Ca3CTe [Pm-3m], I substituting for Te, 1 in 7 | DFT-PBE | calculated occupied-unoccupied gap 0.000 eV
Pb3SSeTe [P3m1, #156], (11-20) surface plane, 8.7-Å-thick slab | DFT-PBE | E_vac − E_VBM 4.68 eV
α-quartz silica [P3221, #154], (0001) surface plane, 5.5-Å-thick slab | HSEsol | calculated minimum vertical band gap 5.103 eV [lab value: bulk SiO2 (P42/mnm): optical gap = 8.75 eV (single crystal, 290 K, optical absorption threshold)]
Mg2H4MoWO10 [P1, #1] | DFT-PBE (remark: doubtful: it includes the strain energy of another functional's geometry) | E_mix (ref. MgH2MoO5 and MgH2WO5, both P-1) 0.012 meV/atom